DFT results

Cs2Y2Ti3O10 (P-1) | r2SCAN+U+rVV10 | volume 14 Å^3/atom
PdPtRu2Te8 (P-1), (100)-oriented surface | r2SCAN+rVV10 | surface formation energy 0.6 J m⁻²
Lu2ZnGa2O7 (P63mc), (20-21)-oriented surface | r²SCAN (remark: may be polar) | surface formation energy 1.3 J m⁻²
Pd6SiSb (Pmc21) | r²SCAN | volume 16 Å^3/atom
Hf5W3O19 (P-1) | r²SCAN | G 72 GPa | elastic modulus (E) 182 GPa
B8 magnesium telluride | r²SCAN | volume 26 Å^3/atom [experiment: MgTe (P63mc): volume 33.00 Å³/atom (diffraction)]
SrMg3Pt2Ga2 (P3m1), (0001)-oriented surface | r²SCAN | surface formation energy 0.4 J m⁻²
Zn4Ga6O12S (I-43m) | r²SCAN | theoretical density 4.64 g/cm³ | formation energy ΔEcp relative to the most competing phases 72 meV atom⁻¹ | crystal binding energy relative to isolated atoms 4.46 eV/atom
PbAl2O4 (Ama2), neutral O vacancy | r²SCAN | ΔM_tot per vacancy 0.00 μB
YGe3 (Cmcm) | r²SCAN | volume 21 Å^3/atom
BeWO4N2 (P63mc) | r2SCAN+rVV10 | self-trapping energy of the hole polaron 0.30 eV | self-trapped hole level depth 0.75 eV
Mo2InB2 (I-4m2) | r²SCAN | volume 13 Å^3/atom
K2HfGeO5 (P4/nmm) | r²SCAN | bulk elastic modulus 82 GPa
CsCu2VTe4 (Pma2), (100)-oriented surface | r²SCAN (remark: may be polar) | surface formation energy 0.3 J m⁻²
Cs3Li2GeAsP2 (C2/m) | rev-vdW-DF2 | heat of formation -0.5 eV/atom
VBO4 (C2221) | r²SCAN | net spin moment 0.0 μB/atom
CuAl2PN4 (Pnma) | r²SCAN | heat of formation -1.0 eV/atom
La4SnBiON (Pmn21) | r²SCAN | volume 30 Å^3/atom
V2TeO7 (P212121) | r²SCAN | heat of formation -2.0 eV/atom
Pd8Au7In3 (Cmmm), (331)-oriented surface | r²SCAN (remark: on (331), next to Pd) | r2SCAN E_act for H2_ads dissociation 0.24 eV
Co3NiBe2Si2 (Pn-3m) | r²SCAN | volume 10 Å^3/atom
NaNi2Si2 (I4/mmm) | r²SCAN | net spin moment 0.0 μB/atom
PbZr2N2 (P4/nmm) | r²SCAN | net spin moment 0.0 μB/atom
CaFe2O4-type BaLa2O4, (001)-oriented surface | G₀W₀@r2SCAN, with the vacuum from r2SCAN | IP (G0W0, most stable surface) 5.84 eV | G0W0 electron affinity 0.82 eV
K2B3C2N (C2), (001)-oriented surface | r2SCAN+rVV10 | vacuum work function 2.6 eV
Y2Pd5Si2 (P4/mmm) | r²SCAN | theoretical density 8.29 g/cm³ | formation energy ΔEcp relative to the most competing phases -6 meV atom⁻¹ | crystal binding energy relative to isolated atoms 5.20 eV/atom | N(EF) 0.29 per eV per atom
NiCu47Ge6 (Pm) | PBEsol | bulk elastic modulus 158 GPa
NaCuHfSe3 (P21/m) | r²SCAN | G 18 GPa | elastic modulus (E) 47 GPa
CuGe3Se4 (R-3m) | r2SCAN+rVV10 | net spin moment 0.0 μB/atom
Ti4Re2O (Fd-3m) | r²SCAN | net spin moment 0.0 μB/atom
Ni6IrZn3Ga2 (P1) | r²SCAN | heat of formation -0.3 eV/atom
Ni4Ga3Ge4 (R3m) | r²SCAN | theoretical density 7.67 g/cm³ | crystal binding energy relative to isolated atoms 4.11 eV/atom | N(EF) 0.301 per eV per atom